AlB2Ga2N5 (No. 44)
functional: rVV10
formation energy: -0.73 eV/atom

GaIn3LuN5 (No. 160)
functional: r2SCAN+rVV10
formation energy: -0.53 eV/atom

Sn3GeO8 (R-3)
functional: rev-vdW-DF2
formation energy: -1.72 eV/atom

PdPt2S4SeTe (No. 1)
functional: r2SCAN+rVV10
remark: doubtful: it includes the strain energy of another functional's geometry
formation energy: -0.41 eV/atom

LaYInAl (F-43m)
functional: DFT-LDA
formation energy: -0.47 eV/atom

CsZn4P3 (R-3m)
functional: r2SCAN meta-GGA
formation energy: -0.38 eV/atom

Ag4CoFePd6 (No. 139)
functional: PET-OMat-S (machine-learned potential)
remark: not the ground state
formation energy: -0.05 eV/atom

AlMo5NbPt (No. 25)
functional: HSE06 hybrid DFT
remark: doubtful: it includes the strain energy of another functional's geometry
formation energy: -0.20 eV/atom

Ti4C5 (I4/m)
functional: TM
formation energy: -0.08 eV/atom

Se4SnTeZn4 (No. 160)
functional: rVV10
formation energy: -0.40 eV/atom

AsNOTh2 (No. 156)
functional: DFT-LDA
formation energy: -2.52 eV/atom

Sc2NiAl (P4/mmm)
functional: vdW-DF2
formation energy: -0.53 eV/atom

Al3As2P (No. 119)
functional: PET-OMat-S (machine-learned potential)
formation energy: -0.52 eV/atom

Pb3ZnSeTe3 (Amm2)
functional: PET-MAD-S 1.6 (machine-learned potential)
formation energy: -0.50 eV/atom

Ga3N2As (P63mc)
functional: HSE06 hybrid DFT
remark: doubtful: it includes the strain energy of another functional's geometry
formation energy: -0.20 eV/atom

O5PbSr4 (No. 79)
functional: r2SCAN+rVV10
remark: doubtful: it includes the strain energy of another functional's geometry
formation energy: -2.72 eV/atom

LaNi3Cu2 (Cmmm)
functional: HSE06 hybrid DFT
formation energy: -0.20 eV/atom
observed: LaNi3Cu2 (P6/mmm): formation enthalpy = -128.3 kJ/mol, or -0.2216 eV/atom (298 K)

CoCu4Ni (No. 123)
functional: MACE-MPA-0 (machine-learned potential)
formation energy: 0.07 eV/atom

Cd2Se3Zn (No. 24)
functional: DFT-LDA
remark: doubtful: it includes the strain energy of another functional's geometry
formation energy: -0.45 eV/atom

Al2BGaSb4 (No. 6)
functional: HSE06 hybrid DFT
formation energy: -0.03 eV/atom

GeS4Se2V2 (No. 164)
functional: r2SCAN+rVV10
formation energy: -0.77 eV/atom

AgTlSiSe4 (I-4)
functional: PET-MAD-S 1.6 (machine-learned potential)
formation energy: -0.38 eV/atom

Li2O4U (No. 139)
functional: GGA-PBEsol
formation energy: -2.54 eV/atom
observed: Li2O4U (α, Pnma): formation enthalpy = -463.31 kcal/mol (298 K, solution-reaction calorimetry)

AsI6InNa2 (No. 146)
functional: DFT-LDA
remark: doubtful: it includes the strain energy of another functional's geometry
formation energy: -0.92 eV/atom

LaTeF (P63/mmc)
functional: GGA-PBEsol
formation energy: -2.75 eV/atom

AgPdRhZr (No. 47)
functional: HSE06 hybrid DFT
formation energy: -0.69 eV/atom

CSiW2 (No. 31)
functional: HSE06 hybrid DFT
formation energy: 0.11 eV/atom

CGa2NZr4 (No. 164)
functional: PET-MAD-S 1.6 (machine-learned potential)
formation energy: -1.07 eV/atom

AgTeTl (No. 187)
functional: optB86b-vdW
remark: doubtful: it includes the strain energy of another functional's geometry
formation energy: -0.14 eV/atom
observed: AgTeTl (Pnma): formation enthalpy = -64 kJ/mol (at 298 K, by electromotive force measurements)

Rh7Sn (No. 225)
functional: HSE06 hybrid DFT
formation energy: -0.20 eV/atom

AgInO8Se2 (No. 12)
functional: MACE-MPA-0 (machine-learned potential)
formation energy: -0.94 eV/atom

AlAu2CaMg (No. 119)
functional: GGA-PBEsol
formation energy: -0.62 eV/atom